formula & symmetry & case & observed & functional & remark & result \\
\hline
HfZrSi$_{2}$ (hafnium zirconium silicide) & #26 & (010) biaxial strain, ε = +0.8% & - & SevenNet-l3i5 (machine-learned potential) & - & mean atomic volume 18 Å3/atom \\
intermetallic Pd$_{2}$Pt$_{3}$ & #139 & - & - & DFT-PBEsol & - & electronic density of states near the Fermi level (within about 0.2 eV) 1.993 states/eV per atom \\
rock-salt PbSe & #225 & - & volume = 28.45 Å³/atom (120 K, diffraction) & DFT-PBEsol & - & mean atomic volume 28 Å3/atom \\
KScSn$_{2}$O$_{6}$ (potassium scandium tin oxide) & #38 & - & - & DFT-PBEsol & - & ΔH$_{f}$ -2.0 eV/atom \\
NiSnSb$_{2}$ (nickel tin antimonide) & #160 & - & - & DFT-PBEsol & - & a-axis lattice constant 4.216 Å; lattice parameter c 21.52 Å; D$_{calc}$ 6.333 g/cm3; mean NN distance 2.541 Å \\
InSe (indium selenide) & - & freestanding sheet, under an in-plane biaxial strain of +0.5% & - & DFT-HSE06 & - & EA 4.3 eV \\
NaSnN (sodium tin nitride) & #186 & - & - & SCAN & doubtful: it includes the strain energy of another functional's geometry & ΔH$_{f}$ -0.1 eV/atom \\
rutile SnO$_{2}$ & - & (001) biaxial strain, ε = -1% & - & MACE-MPA-0 (machine-learned potential) & - & strain energy 2.092 meV per atom; mean in-plane stress (negative in compression) -2.706 GPa \\
Cu & - & - & bulk modulus = 140 GPa (cold-drawn) & DFT-PBE & doubtful & K$_{0}$ 146 GPa \\
BeZnS2 & P3m1 & -3% biaxial strain in the (0001) plane & - & DFT-PBE & - & a-axis lattice constant 3.531 Å; lattice parameter c 6.112 Å; D$_{calc}$ 3.486 g/cm3; mean NN distance 2.154 Å; shortest Zn–neighbor distance in the first coordination shell 2.275 Å; first-shell Zn bond distance (max.) 2.324 Å \\
MgZn$_{3}$O$_{4}$ (magnesium zinc oxide) & #156 & +3% biaxial strain parallel to (0001), zero out-of-plane strain & MgZn3O4 (alloy, P63mc): band gap = 3.83 eV (film, optical absorption) & DFT-PBE & - & calculated smallest direct gap 1.022 eV \\
Ge1 Ir2 Si1 & #11 & - & - & PET-OMat-S (machine-learned potential) & - & ΔH$_{f}$ -0.5 eV/atom \\
NaCl-type TlI & - & - & TlI (Pm-3m): volume = 36.99 Å³/atom (diffraction) & DFT-r2SCAN & - & mean atomic volume 44 Å3/atom \\
In2 S1 Se1 & #164 & - & - & PBEsol+D3(BJ) & - & CBM effective mass 0.09 m_e \\
CaIrS2O & Cmcm & at 5 GPa & - & MACE-MPA-0+D3(BJ) (machine-learned potential) & - & mean atomic volume 15 Å3/atom \\
BiNiO3 & R3c & +1% biaxial strain in the (0001) plane, other dimensions held & - & DFT-PBEsol & - & mean NN distance 2.034 Å; shortest Bi–neighbor distance in the first coordination shell 2.363 Å; first-shell Bi bond distance (max.) 2.407 Å \\
Na3 S3 Sb1 Se1 & #160 & -2.25% biaxial strain parallel to (0001), zero out-of-plane strain & - & MACE-MPA-0 (machine-learned potential) & - & strain energy 3.678 meV per atom; mean in-plane stress (negative in compression) -1.107 GPa \\
Ni & - & - & bulk modulus = 190 GPa (fcc) & DFT-PBE & - & K$_{0}$ 193 GPa \\
As2 B1 Ga4 Sb3 & #160 & - & - & vdW-DF-cx & doubtful: it includes the strain energy of another functional's geometry & ΔH$_{f}$ 0.0 eV/atom \\
kappa-carbide Co$_{3}$AlC & - & - & - & DFT-PBEsol & - & a-axis lattice constant 3.680 Å; D$_{calc}$ 7.192 g/cm3; mean NN distance 1.992 Å; shortest C–neighbor distance in the first coordination shell 1.840 Å; first-shell C bond distance (max.) 1.840 Å \\
Ge1 N2 O1 Si1 & #4 & (100) biaxial strain, ε = +0.75% & - & HSEsol & - & calculated smallest direct gap 5.065 eV \\
Na$_{2}$AgInP$_{2}$ (sodium silver indium phosphide) & #115 & - & - & PET-OMAD-S (machine-learned potential) & - & ΔH$_{f}$ -0.2 eV/atom \\
MgB2TiO6 & R-3 & - & - & DFT-PBEsol & doubtful & CBM effective mass 4.00 m_e \\
Hf1 N8 Si5 & #82 & - & - & PET-OMat-S+D3(BJ) (machine-learned potential) & - & mean atomic volume 10 Å3/atom \\